{"compound": "PbSnSSe", "space_group": "C2/m, monoclinic", "method": "SevenNet-0 (machine-learned potential)", "bulk modulus [GPa]": 47}
{"compound": "MgSiO3", "space_group": "R32", "method": "DFT (LDA)", "single-crystal elastic constant C13 [GPa]": 115.2, "single-crystal elastic constant C33 [GPa]": 480.7, "single-crystal elastic constant C44 [GPa]": 137.8, "ν_H": 0.250, "longitudinal sound speed in the polycrystalline material [km s⁻¹]": 10.22, "transverse elastic wave velocity in the polycrystal [km s⁻¹]": 5.900, "expt.": "MgSiO3 (enstatite, Pbca): Poisson's ratio = 0.22; MgSiO3 (perovskite, Pnma): longitudinal speed of sound = 10.86 km/s (298 K, ultrasonic), transverse speed of sound = 6.58 km/s (298 K)"}
{"compound": "SrTiO3", "space_group": "P21/m, monoclinic", "method": "PBEsol+DMFT", "largest local d moment surviving at long times in the paramagnet [μ_B]": 0.028, "largest instantaneous d-electron local moment [μ_B]": 1.197}
{"compound": "Pb5S2Se3", "space_group": "I4/mmm", "system": "+3% biaxial strain in the (001) plane, other dimensions held", "method": "DFT-PBEsol", "strain energy per atom [meV/atom]": 21.11, "average in-plane stress (σ_xx + σ_yy)/2 (tensile > 0) [GPa]": 3.775}
{"compound": "GaAlB2N4", "space_group": "Cm, monoclinic", "system": "(100) plane strained biaxially by -1.6%", "method": "PBEsol on HSE06 bands + SOC", "directionally averaged electron mobility at 300 K [cm² V⁻¹ s⁻¹]": 67.51, "electron mobility (strain-plane average, 300 K) [cm² V⁻¹ s⁻¹]": 83.39, "electron mobility perpendicular to the strained plane at 300 K [cm² V⁻¹ s⁻¹]": 35.74, "μ_p at 300 K (isotropic average) [cm² V⁻¹ s⁻¹]": 76.06, "mean mobility of holes parallel to the strained plane at 300 K [cm² V⁻¹ s⁻¹]": 100.6, "out-of-plane hole mobility at 300 K (normal to the strain plane) [cm² V⁻¹ s⁻¹]": 27.04}
{"compound": "w-BN", "space_group": "P63mc, hexagonal", "system": "uniaxial [11-20] strain of -1.5%", "method": "non-SCC DFTB (tight binding)", "atomic volume [Å^3/atom]": 6.3, "expt.": "unstrained BN (F-43m): volume = 5.91 Å³/atom (diffraction)"}
{"compound": "W2TiMoTe8", "space_group": "Pmm2, orthorhombic", "method": "DFT-r2SCAN", "remark": "doubtful: it includes the strain energy of another functional's geometry", "formation enthalpy [eV/atom]": -0.26}
{"compound": "AcLaTl2SeS3", "space_group": "Pm, monoclinic", "method": "DFT-HSE06", "computed band gap [eV]": 2.75}
{"compound": "CsHS", "space_group": "P21/m, monoclinic", "method": "DFT-HSE06", "atomic volume [Å^3/atom]": 31.8}
{"compound": "KNaAu2Se2", "space_group": "Amm2", "method": "DFT-PBEsol", "electron band mass [m₀]": 0.34}
{"compound": "CaPbO2S", "space_group": "P4mm, tetragonal", "system": "in the CaSnO2S lattice", "method": "DFT-HSE06", "computed band gap [eV]": 1.06}
{"compound": "ordered NbS1.25Se0.75", "space_group": "P3m1, trigonal", "method": "r2SCAN+D3(BJ)", "formation enthalpy [eV/atom]": -1.16}